DFT results

Task: estimate the MS2 result for SrCu2O2 (I4_1/amd).
Answer: computed minimum direct band gap 1.960 eV
Experimentally, it has a band gap of 3.3 eV (tetragonal, direct).

Q: What does PBE0 give for wurtzite CdTe (P63mc) (-2% biaxial strain in the (11-20) plane)?
A: The computed minimum direct band gap is 2.189 eV.
Measurements on CdTe (P63mc) find a band gap of 1.47 eV (film, UV-Vis absorption).

Q: What does HSE06@PBE give for Cs5AgTe3 (P-62m)?
A: The computed minimum direct band gap is 1.972 eV.

Q: What does GW (G₀W₀@PBE) give for CuAu-ordered GaAlAs2 (P-4m2) (+2% biaxial strain in the (001) plane)?
A: The computed minimum direct band gap is 1.270 eV.